Formula, Space group, Theory, Result, measured
FrK2Sb, Fm-3m, r²SCAN+rVV10, density of states effective mass for electrons 0.14 m_e; effective density of states at the conduction band edge at room temperature 1.4e+18 cm^-3; gap to the next-higher conduction band 1.07 eV; mh* 1.1 m_e; DOS effective mass m*_DOS (holes) 6.9 m_e; Nv at room temperature 4.6e+20 cm^-3, -
GaIr3La3, Cmcm, r2SCAN, 400–700 nm absorption cross section per volume of a sphere in water in the small-particle limit 14 μm²/μm³; 700–1350 nm absorption cross section per volume of a sphere in water in the small-particle limit 5.2 μm²/μm³, -
Cu2MgSr, Pmmn, r2SCAN, Cu 3d orbital occupancy per atom 9.9; centre of gravity of the occupied Cu 3d states with respect to the Fermi energy -3.03 eV, -
CuInMg4, C2/c, r2SCAN, average Bader volume per Mg atom 9.0 Å^3; average Bader volume per Cu atom 36.2 Å^3; average Bader volume per In atom 52.1 Å^3, -
FrCuVF6, Imma, r²SCAN+U, vanadium electric field gradient (Vzz) -7.53 ×10²¹ V/m²; η of the EFG at V 0.09; absolute value of eQV_zz/h at the vanadium nucleus 9.47 MHz; maximum vanadium nuclear quadrupole resonance (NQR) frequency 2.03 MHz, -
K3Rh2IrSe6, C2/m, r²SCAN with spin–orbit coupling, spin-splitting energy ΔE (VB) 0.00 meV; valence-band spin-splitting constant 0.00 eV Å; conduction-band spin splitting Δc 0.00 meV; conduction band spin splitting parameter αc 0.00 eV Å, -
C8H6F3NO, P-1, r²SCAN+rVV10, atomic volume 9.5 Å^3/atom, "volume = 10.30 Å³/atom (150 K, diffraction)"
ordered CsK0.5Na0.5Se, Ibam, r²SCAN+rVV10, energy separation ΔE to the next valence band 0.00 eV, -
Ca3Mn2O9W, P2_1/c, r²SCAN+U, formation enthalpy -2.72 eV per atom, -
Fe2ScSi2, Pbcm, HSE06, calculated bandgap energy 0.13 eV, -
Ba2InSe4, P2_1/m, r²SCAN+rVV10, elastic constant C44 18.4 GPa; elastic constant C55 21.8 GPa; elastic constant C66 16.2 GPa; elastic constant C15 -9.7 GPa; elastic constant C25 -0.2 GPa; elastic constant C35 4.5 GPa, -
ordered Hf2CoAs0.5P0.5, Pm, r2SCAN, real dielectric function ε1(633 nm) 3.6; imaginary part of the dielectric constant at a wavelength of 633 nm 16, -
O6PaSr2Yb, R-3m, r²SCAN shifted to the HSE06 gap, refractive index perpendicular to the c axis at 589 nm 1.80; nc(589 nm) 1.83, -
IrMg8Pt2, C2/m, r2SCAN, elastic constant C46 -1.2 GPa, -
Ni2SnTi2, P4_2/mnm, r2SCAN, average Bader volume per Ti atom 10.3 Å^3; average Bader volume per Ni atom 15.6 Å^3; average Bader volume per Sn atom 21.5 Å^3, -
CoIr2, Immm, r2SCAN, average Bader volume per Co atom 9.6 Å^3; average Bader volume per Ir atom 15.0 Å^3, -
Bi2Pb2STe4, P-3m1, r²SCAN+rVV10, sulfur electric field gradient (Vzz) -2.05 ×10²¹ V/m²; η of the EFG at S 0.00; absolute value of eQV_zz/h at the sulfur nucleus 3.44 MHz; maximum sulfur nuclear quadrupole resonance (NQR) frequency 1.72 MHz, -
Au2CuTa, P4mm, r2SCAN, unscreened free-carrier plasma energy ħω_p 5.92 eV; lowest of the three principal unscreened plasma energies 4.48 eV; energy of the lowest plasmon mode 12.02 eV; Q_LSP (−ε′/ε″) at 633 nm 0.49; opaque-surface solar absorptance α_sol 35 %; visible light transmittance of a 10 nm film 31 %, -
AuBiC2Y4, P-6m2, r2SCAN, magnetization 0.051 T; spin polarisation P(EF) 18 %, -
Au2MgSrZn2, P-3m1, r2SCAN, 400–700 nm absorption cross section per volume of a sphere in water in the small-particle limit 23 μm²/μm³; 700–1350 nm absorption cross section per volume of a sphere in water in the small-particle limit 3.9 μm²/μm³, -
Ca2InGaF8, P2/m, r2SCAN, elastic constant C11 71.1 GPa; elastic constant C12 34.6 GPa; elastic constant C13 47.4 GPa; elastic constant C22 127 GPa; elastic constant C23 41.4 GPa; elastic constant C33 74.9 GPa, -
Ag8BiZn4, I4/mmm, r2SCAN, g(EF) 0.30 per eV per atom, -
B5Eu2Os3, C2, r2SCAN, Bader partial charge averaged over Eu sites 1.38 e; Bader partial charge averaged over Os sites -0.44 e; Bader partial charge averaged over B sites -0.29 e, -
Ge3La2MnPt4, P-4m2, r2SCAN, "volume dependence of the magnetic moment, ∂ln m/∂ln V 0.41; bulk modulus under hydrostatic loading 130 GPa", -